{"formula": "ordered SnS0.2Se0.8 (100)", "sg": "C2/m, monoclinic", "case": "film 6.0 angstroms in thickness", "xc": "DFT (LDA)", "calculated smallest direct gap [eV]": 0.653}
{"formula": "Al4N2PAs", "sg": "R3m", "case": "neutral P-on-As antisite, 32-atom cell, from the pure elements", "xc": "SevenNet-0 (machine-learned potential)", "formation energy [eV]": -0.66}
{"formula": "K7TaAs4", "sg": "Pmn21", "xc": "DFT-r2SCAN", "calculated widest gap near the Fermi level [eV]": 1.587, "calculated gap between filled and empty levels [eV]": 1.587, "lab value": "band gap 1.8 eV"}
{"formula": "PdAl2", "case": "(110) film, about 15 Å thick, with Cd for the outermost Al", "xc": "DFT-HSE06", "remark": "doubtful", "density of states within about 0.2 eV of the Fermi level [states/eV per atom]": 0.355}
{"formula": "Al3InN2As2 (11-20)", "sg": "P3m1, trigonal", "case": "film 9.1 angstroms in thickness", "xc": "vdW-DF3-opt2", "ionization potential [eV]": 5.03}
{"formula": "CePdP", "sg": "P63/mmc", "case": "(11-20) surface, 8.3 Å film", "xc": "DFT-PBEsol", "density of states within about 0.2 eV of the Fermi level [states/eV per atom]": 2.731, "spin polarisation near the Fermi level [%]": 81.61, "largest spin moment on one atom [μB]": 0.863}
{"formula": "CrBaO4 (110)", "sg": "I41/amd, tetragonal", "case": "film 11.1 angstroms in thickness", "xc": "DFT-HSE06", "electron affinity [eV]": 3.90}
{"formula": "NbWS3Se", "sg": "P3m1", "xc": "rVV10", "density of states within about 0.4 eV of the Fermi level [states/eV per atom]": 0.402}
{"formula": "Bi4As3", "sg": "R-3m", "xc": "DFT-PBEsol", "remark": "doubtful", "density of states within about 0.4 eV of the Fermi level [states/eV per atom]": 0.509}
{"formula": "In5Ir2Ba", "sg": "Immm, orthorhombic", "xc": "PET-MAD-S 1.6 (machine-learned potential)", "formation energy [eV/atom]": -0.44}
{"formula": "Al3AgNi2", "sg": "P3m1, trigonal", "xc": "DFT-r2SCAN", "lattice constant a [Å]": 2.777, "lattice constant c [Å]": 12.39}
{"formula": "TiCsO6I", "sg": "P312, trigonal", "xc": "vdW-DF2", "electron effective mass [m_e]": 0.81}
{"formula": "RuNb2Ta2", "sg": "I4/mmm, tetragonal", "xc": "OFR2", "density of states within about 0.4 eV of the Fermi level [states/eV per atom]": 0.651}
{"formula": "BiInCuCo (110)", "sg": "Pmc21, orthorhombic", "case": "film 12.9 angstroms in thickness", "xc": "BEEF-vdW", "calculated band gap [eV]": 0.00}
{"formula": "Ga2Au2PdNiPt2", "sg": "P4mm, tetragonal", "xc": "DFT-HSE06", "density of states within about 0.4 eV of the Fermi level [states/eV per atom]": 0.229, "energy of mixing from PtPdAuGa and PtNiAuGa in the P4mm structure [meV/atom]": 15.86}
{"formula": "CaLaZn", "sg": "I4mm", "case": "(100) surface, 9.0 Å film", "xc": "DFT-HSE06", "work function [eV]": 2.98}